First-principles data

- Zr3TaS8 (space group P2/m): GFN1-xTB (tight binding) (remark: doubtful: it relaxed to a cell whose proportions differ from the given one's by over 8%) calculated VBM–CBM gap 0.0 eV
- Cd2SeSO8 (space group Pm), -1% isotropic strain within the (001) plane: HSE06@PBE calculated VBM–CBM gap 4.1 eV
- SnGa2O4 (space group Ama2), +2.25% shear strain between [001] and [100]: HSE06@PBE calculated VBM–CBM gap 4.1 eV
- ordered SnCd0.5Zn0.5O2 (space group P4/mmm): WC calculated VBM–CBM gap 0.0 eV
- Ga2AlP3 (space group P3m1), +1% isotropic strain within the (0001) plane: HSE06@PBE calculated VBM–CBM gap 2.2 eV
- ordered ZnSn0.5Ge0.5O3 (space group R3), -4.5% isotropic strain within the (0001) plane: HSE06@PBE calculated VBM–CBM gap 3.1 eV
- WMoSe4, sheet, +3.6% uniaxial strain in its plane, at right angles to a shortest lattice vector: PBE calculated VBM–CBM gap 1.4 eV
- PbSrHfSnO6 (space group Pmmm), 6 GPa: HSE06@PBE calculated VBM–CBM gap 4.6 eV
- ScNbPSe2 (space group R3m): PBE+D3(BJ) calculated VBM–CBM gap 0.0 eV
- YAl2N3 (space group P3m1): GW (G₀W₀@PBEsol) calculated VBM–CBM gap 3.2 eV
- beta-gallium(III) nitride: PBE calculated VBM–CBM gap 1.5 eV [measured: band gap 3.3 eV (zincblende, low temperature)]
- SrBaH4 (space group P4/mmm): AM05 calculated VBM–CBM gap 0.7 eV
- Al4PN3 (space group P-43m): r2SCAN+SOC (remark: doubtful: the gap is so narrow that the bands may be crossed or inverted) calculated VBM–CBM gap 0.1 eV
- cubic lead hafnium oxide: r²SCAN calculated VBM–CBM gap 2.9 eV [measured: PbHfO3 (perovskite, Pbam): band gap 3.4 eV (optical measurement)]
- In3GaAl4O12 (space group R3): PBEsol calculated VBM–CBM gap 2.7 eV
- A-type yttrium(III) oxide (space group P-3m1), (11-20) plane strained biaxially by +3%, remaining dimensions unchanged: PBE0@PBE calculated VBM–CBM gap 6.6 eV [measured: unstrained Y2O3 (cubic, Ia-3): band gap 5.6 eV]